Simulation summary

Within r2SCAN meta-GGA, VTi2SiC4 (space group P3m1) (-1.5% uniaxial strain along [11-20]) is found to have an atomic volume of 11.9 A^3/atom.
AlNbTaV$_{3}$ (space group R3m, no. 160) was studied in HISS, where its atomic volume equals 14.9 A^3/atom.
omega-phase Nb (+3% uniaxial strain along [1-100]) was studied in r2SCAN meta-GGA, where its atomic volume equals 18.6 A^3/atom. Experimentally, unstrained Nb (Im-3m) has a volume of 17.98 Å³/atom (diffraction).
Within r2SCAN+rVV10, Hf2V2CN3 (space group Cmmm) is found to have an atomic volume of 10.5 A^3/atom.
MoO$_{5}$V (space group P4/n, no. 85) was studied in r2SCAN+D3(BJ), where its atomic volume equals 12.8 A^3/atom. In experiments on MoO5V (P4/n), the volume is 13.30 Å³/atom (diffraction).
Within HSE06+D3(BJ), Ga$_{5}$In$_{3}$S$_{3}$Se$_{5}$ (space group P3m1, no. 156) is found to have an atomic volume of 24.2 A^3/atom.
Within DFT (PBEsol), Ir$_{3}$O$_{8}$W (space group Immm, no. 71) is found to have an atomic volume of 10.7 A^3/atom.
F$_{2}$Fe$_{2}$OPb$_{2}$S$_{2}$ (space group I4/mmm, no. 139) (at 2 GPa) was studied in r2SCAN meta-GGA, where its atomic volume equals 16.1 A^3/atom.
InGa3PSb3 (space group P3m1) was studied in r2SCAN+rVV10, where its atomic volume equals 27.8 A^3/atom.
Within PET-OMat-S (machine-learned potential), ferroelectric LiNbO$_{3}$ (space group R3c, no. 161) (-1% biaxial strain in the (0001) plane) is found to have an atomic volume of 10.9 A^3/atom. Experiment gives unstrained LiNbO3 (R3c) a volume of 10.62 Å³/atom (diffraction).
CuAu-ordered CuInTe$_{2}$ was studied in DFT-LDA, where its atomic volume equals 28.4 A^3/atom. When CuInTe2 (I-42d) is measured, the volume is 29.33 Å³/atom (diffraction).
Within HSEsol, Al$_{5}$Rh (space group I4/mcm, no. 140) is found to have an atomic volume of 16.2 A^3/atom.